We ran HSE06 (partly with r²SCAN force constants) + T-matrix and Boltzmann transport on the point defect Be_Si in 4H-SiC (polytype 4H, site Si_h, q = -2, N_def = 1E20 cm^-3, carrier scattering excluded, direction-averaged) (remark: the same calculation in r2SCAN missed its lab check on dopants that give free carriers; the defect's scattering is probably a little low; the change in the bonds probably reaches beyond the atoms calculated) and found that its κL at 200 K is 705 W/mK, its κL at 400 K is 245 W/mK and its κL at 600 K is 150 W/mK.
When the gas-phase dissociative ionization e⁻ + AlCl(NEtMe) → AlCl + NEtMe⁺ (rearranged) + 2 e⁻ is calculated with CCSD(T)//ωB97X-D3(BJ) (remark: not checked against measurements), the thermodynamic energy threshold E_thr at 0 K is 7.11 eV.
When Ti₅Si₄ (space group No. 92) is calculated with rev-vdW-DF2, the heat of formation is -0.79 eV/atom. When it is measured, the formation enthalpy is -683 kJ/mol, or -0.786 eV/atom (mass spectrometry).
We ran scalar-relativistic PBE0 on the isolated neutral Mg–Ar diatomic system (lowest electronic state obtained, classical binary collision, repulsive part of the potential only, energy in the centre-of-mass frame) (remark: not checked against measurements) and found that its diffusion cross-section Q⁽¹⁾ at E = 100 eV is 3.11 Å², its diffusion cross-section Q⁽¹⁾ at E = 300 eV is 1.56 Å², its diffusion cross-section Q⁽¹⁾ at E = 1000 eV is 0.706 Å² and its diffusion cross-section Q⁽¹⁾ at E = 3000 eV is 0.287 Å².